With PBEsol+D3, we obtain for a (100)-oriented surface of tetragonal BaMgBiF (P4/nmm) (7.0 Å film) (remark: doubtful: it includes the strain energy of another functional's geometry) a γ_surf of 0.86 J/m2.
With DFT (r2SCAN), we obtain for a (10-10)-oriented surface of trigonal La2Pd6Sn (P-3m1) (9.9 Å film) (remark: doubtful) an average DOS within approximately ±0.2 eV of the Fermi level of 0.583 states/eV per atom.
With HSE12, we obtain for a (11-20)-oriented surface of rhombohedral SrZrPI (R3m) (4.0 Å film) a theoretical E_g^dir of 0.564 eV.
With vdW-DF-C09, we obtain for a neutral copper vacancy (site 2 of 5) in monoclinic NiCu7 (P2/m) (32-atom cell, Ni-rich) (remark: doubtful: it includes the strain energy of another functional's geometry) a formation energy E_f of 1.65 eV.
With PET-OMat-S (machine-learned potential), we obtain for a neutral Ti-on-Te antisite in Na2TiTeO6 (R-3) (40-atom cell, from the pure elements) a formation energy E_f of -3.25 eV.
With SOGGA11, we obtain for a neutral C interstitial in KBC4N4 (I41/a) (40-atom cell, from the pure elements) (remark: doubtful: it includes the strain energy of another functional's geometry) a formation energy E_f of 3.25 eV.
With HSEsol, we obtain for a neutral Te vacancy (site 5 of 5) in a sheet of In2Ga4Te5Se (36-atom cell) a theoretical widest gap in the density of states around E_F of 1.865 eV and a theoretical occupied-unoccupied gap of 1.865 eV.
Calculations on phosphorus at the oxygen position (3-fold site) in orthorhombic Zr3GeO8 (Fmm2) (1 in 16) with DFT (PBEsol) yield a net spin magnetic moment per cell of 1 μ_B and a max. atomic spin moment m_s of 0.292 μ_B.
Calculations on AlSn11Ge16Te28 (Cm) with hybrid DFT (HSE06) yield a theoretical occupied-unoccupied gap of 0.000 eV.
Calculations on bismuth at the yttrium position in fergusonite yttrium tantalate (C2/c) (1 in 8) with DFT (r2SCAN) yield a ΔE_sub of 7.19 eV.
Calculations on a (100)-oriented surface of orthorhombic La2WO6 (Pmn2_1) (11.0 Å film) with hybrid DFT (HSE06) yield a γ_surf of 0.92 J/m2.
With r2SCAN+SOC, we obtain for a neutral gallium vacancy (5-fold site) in tetragonal La2Pt4ZnGa3 (P-4m2) (30-atom cell, from the pure elements) (remark: doubtful: it includes the strain energy of another functional's geometry) a formation energy E_f of 2.11 eV.
With DFT (r2SCAN), we obtain for orthorhombic Zr4Zn2InGa (Cmmm) an average DOS within approximately ±0.4 eV of the Fermi level of 0.656 states/eV per atom.
Calculations on monoclinic Rb2K2AuBr2Cl (P2/m) with hybrid DFT (HSE06) yield a theoretical energy band gap of 3.76 eV.
With r2SCAN+rVV10, we obtain for monoclinic PbCdSn2S4 (Pm) (remark: doubtful: the gap is so narrow that the bands may be inverted) a reciprocal of the direction-averaged inverse hole effective mass of 0.205 m0.
With MS-PBEl, we obtain for tetragonal Al2SiSe (I-42d) a reciprocal of the direction-averaged inverse hole effective mass of 0.593 m0.
Calculations on a (100)-oriented surface of tetragonal SrPdAuSn2 (P4/nmm) (4.7 Å film) with HSEsol yield a vacuum work function of 3.67 eV.
Calculations on tetragonal Sc4ZrN4 (I4/m) with DFT (PBEsol) yield a ΔE_f of -1.84 eV/atom.
With PET-MAD-S 1.6 (machine-learned potential), we obtain for a neutral Y interstitial in Ca4Y3ScTe8 (R-3m) (32-atom cell, from the pure elements) a formation energy E_f of 2.54 eV.
With rVV10, we obtain for a two-dimensional (2D) nanosheet of monoclinic V2MoS6 (C2/m) (1 layer) an average DOS within approximately ±0.2 eV of the Fermi level of 0.448 states/eV per atom.
With DFT (PBEsol), we obtain for a (110)-oriented surface of orthorhombic Mn3Pt2Ni5 (Pmmm) (4.2 Å film) a γ_surf of 2.03 J/m2.
With MACE-MPA-0 (machine-learned potential), we obtain for a (11-20)-oriented surface of hexagonal LaAu2In (P6_3/mmc) (12.0 Å film) a γ_surf of 0.77 J/m2.
Calculations on triclinic Cs2AlGaC4O12 (P-1) with MACE-MPA-0 (machine-learned potential) yield a volume per atom of 14.0 A^3/atom.
With DFT-LDA, we obtain for a neutral hafnium antisite on the tantalum site in trigonal HfTaS2Te2 (P3m1) (24-atom cell) an average DOS within approximately ±0.4 eV of the Fermi level of 0.438 states/eV per atom.
With hybrid DFT (HSE06), we obtain for a neutral As-on-Al antisite (next to 2 As and 2 P) in InAl3P2As2 (P-4m2) (32-atom cell) a theoretical widest gap in the density of states around E_F of 0.235 eV and a theoretical occupied-unoccupied gap of 0.130 eV.
With DFT (r2SCAN), we obtain for a neutral Ta vacancy (next to 12 Fe, 1 Mg and 3 Ta) in MgTa3Fe8 (P3m1) (36-atom cell, from the pure elements) (remark: doubtful: it includes the strain energy of another functional's geometry) a formation energy E_f of 2.53 eV.
Calculations on lead at the aluminum position in trigonal silver aluminum sulfide (P3m1) (1 in 9) with hybrid DFT (HSE06) yield a theoretical widest gap in the density of states around E_F of 1.457 eV and a theoretical occupied-unoccupied gap of 0.000 eV. In experiments on undoped AgAlS2 (I-42d), the band gap is 3.13 eV (single crystal, room-temperature gap).
Calculations on tetragonal Ag8PdZnAl2 (P4mm) (middle pair) with DFT-LDA (remark: doubtful: it includes the strain energy of another functional's geometry) yield a pairwise interaction energy ΔE_int (positive = repulsive) of -0.134 eV.
Calculations on monoclinic Cs3KSc2In2O8 (C2/m) with hybrid DFT (HSE06) yield a mixing energy relative to K2ScInO4 and Cs2ScInO4 in the P2/m structure of 14.51 meV/atom.
Calculations on a (11-20)-oriented surface of hexagonal ScAuGa (P6_3/mmc) (4.4 Å film) with r2SCAN+SOC yield an average DOS within approximately ±0.2 eV of the Fermi level of 0.774 states/eV per atom.
With hybrid DFT (HSE06), we obtain for monoclinic Cs4In2SeCl9 (Cm) (far pair) (remark: doubtful: it includes the strain energy of another functional's geometry) a pairwise interaction energy ΔE_int (positive = repulsive) of -1.049 eV.
With DFT (PBEsol), we obtain for the (100) surface of VGe2 (I4/mmm) (9.7 Å film) an average DOS within approximately ±0.2 eV of the Fermi level of 0.615 states/eV per atom.